Simulation summary

Task: estimate the r²SCAN+U result for alpha-cobalt sulfate.
Answer: volumetric mass density 3.84 g/cm^3 and E$_{hull}$ (compound itself excluded from the hull) -121 meV/atom
Experiment gives it a density of 3.86 g/cm³ (α, 298 K, crystallographic).

Q: What does DD-r²SCANH give for magnesium cyanamide in R$\bar{3}$m, no. 166?
A: The smallest vertical gap relative to the band gap E$_{g}$, both from DD-r2SCANH is 0.78 eV.

Q: What does DFT-r2SCAN give for the (210) surface of A15 V3Pt in Pm-3n?
A: The specific surface energy is 2.71 J m⁻².

Q: What does isotropic Eliashberg theory in r²SCAN give for SrCo$_{2}$In$_{9}$ in P6/mmm, no. 191?
A: The T$_{c}$ from the isotropic Eliashberg equations using r2SCAN with any SOC correction applied is 0.0 K.

Task: estimate the DFT-r2SCAN result for Zr10In3Sb3 in P-62m.
Answer: magnetic moment per atom 0.00 μ_B/atom

Q: What does DFT-r2SCAN give for a RbAu$_{3}$Cd$_{5}$(110) slab in Cmcm, no. 63?
A: The specific surface energy is 0.56 J m⁻².

Task: estimate the DFT-r2SCAN result for Zr$_{4}$InGe$_{7}$ in Pmm2, no. 25.
Answer: magnetic moment per atom 0.00 μ_B/atom

Q: What does DFT-r2SCAN give for Pd5CdP in P4/mmm?
A: The volume is 15.5 A^3/atom.

Q: What does Boltzmann equation in r²SCAN give for defect chalcopyrite zinc thiogallate in I$\bar{4}$, no. 82?
A: The off-diagonal share of the lattice thermal conductivity at 300 K from r2SCAN Boltzmann transport is 0.45 %, the κ$_{L}$ anisotropy (max/min) at 300 K from the r²SCAN phonon BTE is 1.33, the lattice thermal conductivity along the least conductive direction at 300 K (BTE, r2SCAN) is 13.67 W/(m K), the mean fractional phonon linewidth at T = 300 K from r²SCAN Boltzmann transport calculations is 0.85 %, the κ$_{l}$,avg (300 K, phonon BTE, r2SCAN) is 15.19 W/(m K) and the r²SCAN κ$_{l}$,avg at T = 300 K and grain size d = 20 nm is 2.58 W/(m K).

Task: estimate the Boltzmann equation in r²SCAN+U result for TiV3O8 in P1 (remark: without scattering by spins).
Answer: r2SCAN+U anisotropy ratio (max/min) of the lattice thermal conductivity at 300 K 1.31, lattice thermal conductivity along the least conductive direction at 300 K (r2SCAN+U) 6.25 W/(m K) and directionally averaged κ$_{L}$ at 300 K (BTE, r2SCAN+U) 7.06 W/(m K)

Task: estimate the DFT-r2SCAN result for SrZnGe in P$\bar{6}$m2, no. 187.
Answer: shear modulus 38 GPa and Young's modulus (Y) 91 GPa

Q: What does DFT-HSE06 give for ordered chalcopyrite zinc tin phosphide?
A: The HSE06 BTE lattice thermal conductivity κ$_{L}$ in the best-conducting direction at 300 K is 38.86 W/(m K) and the HSE06 isotope effect P = κ$_{pure}$/κ$_{nat}$ − 1 on the lattice thermal conductivity at 300 K is 12.7 %.

Q: What does DFT-r2SCAN give for a ScTaB$_{4}$(102) slab in Immm, no. 71?
A: The specific surface energy is 3.12 J m⁻².

Q: What does DFT-r2SCAN give for the (10-10) surface of Y6FeBi2 in P-62m?
A: The specific surface energy is 0.83 J m⁻².

Task: estimate the r²SCAN+rVV10 result for TaNi$_{2}$Te$_{2}$ in Pnma, no. 62.
Answer: monolayer ionization potential 4.47 eV, vacuum level difference across the freestanding monolayer 0.00 eV, calculated band gap increase from bulk to freestanding monolayer 0.00 eV, net magnetic moment per unit area of a freestanding monolayer 0 μB per nm² and energy cost of exfoliation per unit area (ΔE$_{exf}$) 22.5 meV/Å^2

Task: estimate the DFT-r2SCAN result for ZrNb3N4 in Pm-3m.
Answer: magnetic moment per atom 0.00 μ_B/atom

Task: estimate the r²SCAN+rVV10 result for CaZnF$_{4}$ in I4$_{1}$/a, no. 88.
Answer: E$_{form}$ -3.44 eV/atom

Q: What does DFT-HSE06 give for CaSc$_{4}$Ge$_{3}$O$_{13}$ in P6$_{3}$, no. 173?
A: The calculated smallest valence-to-conduction band separation at the same k-point is 5.77 eV and the calculated electronic band gap E$_{g}$ with SOC included is 5.77 eV.

Task: estimate the DFT-r2SCAN result for a C$_{5}$N$_{4}$(0001) slab in R3c, no. 161.
Answer: specific surface energy 0.11 J m⁻²

Task: estimate the r²SCAN+U with the gap of HSE06, with independent particles result for AlWO4 in C2/m.
Answer: optical constant k of the film at 365 nm 0.04 and film RI at 365 nm 2.89

Task: estimate the r²SCAN, from the elastic constants result for AlSiCN in P3m1, no. 156.
Answer: longitudinal sound velocity v$_{l}$ (polycrystalline average) 11.49 km s⁻¹, S-wave velocity V$_{S}$ of the polycrystalline aggregate 6.99 km s⁻¹ and Debye temperature θ$_{D}$ calculated from elastic constants 1050 K

Task: estimate the DFT-r2SCAN result for ThTiO$_{4}$ in I4$_{1}$/a, no. 88 (temperature: 300).
Answer: lattice thermal conductivity along the most conductive direction at 300 K (BTE, r2SCAN) 5.42 W/(m K), isotopically pure average lattice thermal conductivity at 300 K (r2SCAN, BTE) 5.35 W/(m K), 4-phonon to total scattering rate ratio for heat-carrying modes (phonon BTE, r2SCAN, 300 K) 2.7 %, Λ$_{50}$ at 300 K (phonon BTE, r2SCAN) 31.0 nm, κ$_{L}$ along a at 300 K (BTE, r2SCAN) 5.31 W/(m K) and r2SCAN lattice thermal conductivity κ$_{L}$ in the b direction at 300 K from the phonon Boltzmann equation 5.31 W/(m K)

Q: What does anisotropic Eliashberg theory in r²SCAN give for Sc$_{3}$CO$_{2}$ in Immm, no. 71?
A: The T$_{c}$ (anisotropic Eliashberg, r2SCAN) is 0.0 K.

Q: What does DFT-r2SCAN give for Ca$_{2}$CdN$_{2}$ in I4/mmm, no. 139?
A: The volumetric mass density is 4.28 g/cm^3, the E$_{hull}$ (compound itself excluded from the hull) is 4 meV/atom and the energy of cohesion is 3.65 eV/atom.

Task: estimate the r²SCAN+rVV10 result for a Ba$_{5}$Nb$_{4}$O$_{15}$(01$\bar{1}$3) slab in P$\bar{3}$m1, no. 164.
Answer: specific surface energy 1.07 J m⁻²

Q: What does DFT-r2SCAN give for a Ta$_{5}$Si$_{3}$N(10$\bar{1}$2) slab in P6$_{3}$/mcm, no. 193?
A: The specific surface energy is 2.34 J m⁻².

Q: What does r²SCAN+U give for CrTiSbO$_{6}$ in P$\bar{4}$2$_{1}$m, no. 113?
A: The minimum optical phonon frequency at q = 0 is 116 cm^-1.

Task: estimate the DFT-r2SCAN result for tetragonal zircon bismuth vanadate.
Answer: κ$_{L}$ along a at 300 K (BTE, r2SCAN) 1.59 W/(m K), r2SCAN lattice thermal conductivity κ$_{L}$ in the b direction at 300 K from the phonon Boltzmann equation 1.59 W/(m K), c-axis lattice thermal conductivity at 300 K from the Boltzmann transport equation with r2SCAN 2.51 W/(m K), Λ$_{50}$ at 300 K (phonon BTE, r2SCAN) 4.1 nm, isotopically pure average lattice thermal conductivity at 300 K (r2SCAN, BTE) 1.89 W/(m K) and 4-phonon to total scattering rate ratio for heat-carrying modes (phonon BTE, r2SCAN, 300 K) 17.5 %
Experiment gives BiVO4 (C2/c) a thermal conductivity of 1.74 W/(m K) (polycrystal, 96% dense, 295 K, laser flash diffusivity with DSC heat capacity).

Q: What does HSEsol give for CsEr$_{3}$Se$_{5}$ in Pnma, no. 62 (remark: 4f moments left out)?
A: The magnetic moment per atom is 0.00 μ_B/atom.

Task: estimate the r²SCAN+rVV10 result for SnGeO$_{3}$ in R$\bar{3}$, no. 148.
Answer: shear modulus 34 GPa and Young's modulus (Y) 83 GPa

Task: estimate the DFT-r2SCAN result for SrAg$_{3}$ in Pnma, no. 62.
Answer: magnetic moment per atom 0.00 μ_B/atom

Q: What does r²SCAN+rVV10 give for CdGaSbTe in Pca2$_{1}$, no. 29 (temperature: 300)?
A: The c-axis lattice thermal conductivity at 300 K from the Boltzmann transport equation with r2SCAN is 4.60 W/(m K).